Within r²SCAN+D3(BJ), Hf₄TaS₆Te₄ in #164 is found to have a density of states within about 0.4 eV of the Fermi energy of 0.302 states/eV per atom.
In₂GaAsSb₂(100) in #44 (8.9 Å slab) was studied in PET-OMat-S (machine-learned potential), where its E_surf equals 0.36 J/m^2.
ordered GaS₀.₅Se₀.₅ in #187 was studied in r²SCAN+D3(BJ), where its calculated E_gap equals 1.64 eV.
WVO4 in Cmmm was studied in DFT-LDA, where its unit-cell edge length a equals 6.608 Å, its cell length b equals 6.749 Å, its unit-cell edge length c equals 2.718 Å, its crystal density equals 8.186 g/cm3, its mean NN distance equals 1.917 Å and its minimum nearest-neighbour distance equals 1.904 Å.
An atomically thin sheet of CuSnO₂ in #99 (N = 4 layers) was studied in PBE+D3(BJ), where its mean NN distance equals 2.029 Å, its distance between the outermost atomic planes equals 14.09 Å and its average interlayer distance d equals 4.188 Å.
The (101) surface of Ba2Mg in I4/mcm (14.0 Å film) was studied in GGA-PBEsol, where its calculated E_gap equals 0.00 eV.
Ge₂PbC₃ in #156 was studied in LAK, where its density of states within about 0.4 eV of the Fermi energy equals 0.129 states/eV per atom.
Within GGA-PBE, TiFeSb₄(100) in #97 (10.0 Å slab) is found to have a mean NN distance of 2.718 Å, a film thickness measured between the outermost atomic centers of 8.842 Å and a minimum nearest-neighbour distance of 2.634 Å.
The (110) surface of Pb5SSe4 in I4/mmm (6.1 Å film) was studied in GGA-PBEsol, where its mean NN distance equals 2.787 Å, its film thickness measured between the outermost atomic centers equals 2.915 Å and its minimum nearest-neighbour distance equals 2.670 Å.
Within GGA-PBE, the (010) surface of CrB-type YGe in Cmcm (10.8 Å film) is found to have a density of states within about 0.2 eV of the Fermi energy of 0.531 states/eV per atom.
S (sulfur) in #152 was studied in PBE+D3(BJ), where its cell volume per atom equals 23.8 Å³/atom. As measured, S (Fddd) has a volume of 25.78 Å³/atom (diffraction).
Within GGA-PBEsol, neutral B at an interstitial site in TiSi (titanium monosilicide) in #65 (32-atom simulation cell, Si-rich chemical potentials) is found to have a ΔE_f of 0.63 eV.
The (100) surface of InAlP2 in Pmn21 (6.0 Å film) was studied in HSE06@PBE, where its calculated E_g^dir equals 2.161 eV. Experiment gives Al0.5In0.5P (alloy, F-43m) a smallest direct gap of 2.61 eV (film, 6e+17 carriers per cm³, p-type cladding layer in laser structure, photoreflectance).
Within DFT-LDA, HfTi₂N₃ in #164 is found to have a density of states within about 0.4 eV of the Fermi energy of 0.370 states/eV per atom.
The (110) surface of B2 ScCd in Pm-3m (9.9 Å film) was studied in GGA-PBE, where its WF equals 3.83 eV.
Within PET-OMat-S (machine-learned potential), neutral Li at an interstitial site in rock-salt barium sulfide (32-atom simulation cell, Ba-rich chemical potentials) is found to have a ΔE_f of 0.27 eV.